{"formula": "Ni3Al5", "sg": "P4/mmm", "case": "neutral Ni vacancy (V_Ni) (site 3 of 3), 32-atom cell, Al-rich", "xc": "PET-OMAD-S (machine-learned potential)", "formation energy [eV]": 0.0}
{"formula": "CaHfO2F2", "sg": "R3m", "xc": "PBE", "remark": "doubtful", "hole mass (harmonic mean over directions) [m_e]": 2.603}
{"formula": "Al3PAs2", "sg": "I-4m2", "case": "(100) face, 9.9 Å film", "xc": "PBE+D3", "remark": "doubtful: it includes the strain energy of another functional's geometry", "surface energy [J/m2]": 1.0}
{"formula": "Cs2CuNbSe4", "sg": "Fddd", "lab value": "a = 5.804, b = 14.486, c = 25.418 Å (293 K, X-ray diffraction, on the paper's own axes)", "xc": "PBEsol", "lattice constant a [Å]": 5.720, "lattice constant b [Å]": 14.46, "lattice constant c [Å]": 25.17}
{"formula": "NiSi", "case": "(100) film, about 8 Å thick, with Al for the outermost Si", "xc": "PBE", "work function [eV]": 4.2}
{"formula": "Sr2HfTiO6", "sg": "I4/m", "case": "(100) face, 5.6 Å film", "xc": "PBEsol", "surface energy [J/m2]": 1.1}
{"formula": "monoclinic LaTaO4", "xc": "WC", "calculated widest gap near the Fermi level [eV]": 3.386, "calculated gap between filled and empty levels [eV]": 3.386}
{"formula": "YGa2", "sg": "P6/mmm", "case": "(11-20) face, 10.6 Å film", "xc": "PET-OMAD-S (machine-learned potential)", "surface energy [J/m2]": 1.2}
{"formula": "BaMnGe", "sg": "P4/nmm", "case": "(100) face, 5.9 Å film", "xc": "LDA", "remark": "doubtful: this method may have relaxed the cell to another structure than the given one", "work function [eV]": 2.6}
{"formula": "InAlNSb", "sg": "P3m1", "case": "(11-20) face, 3.9 Å film", "xc": "r2SCAN", "electron affinity [eV]": 3.5}
{"formula": "BaSrNb2O6", "sg": "Cmmm", "case": "neutral interstitial H atom (H_i), 30-atom cell, from the pure elements", "xc": "revTPSS", "remark": "doubtful: it includes the strain energy of another functional's geometry", "formation energy [eV]": 1.4}
{"formula": "MoSiC2", "sg": "P6_3mc", "case": "(11-20) face, 6.2 Å film", "xc": "MACE-MPA-0 (machine-learned potential)", "surface energy [J/m2]": 2.1}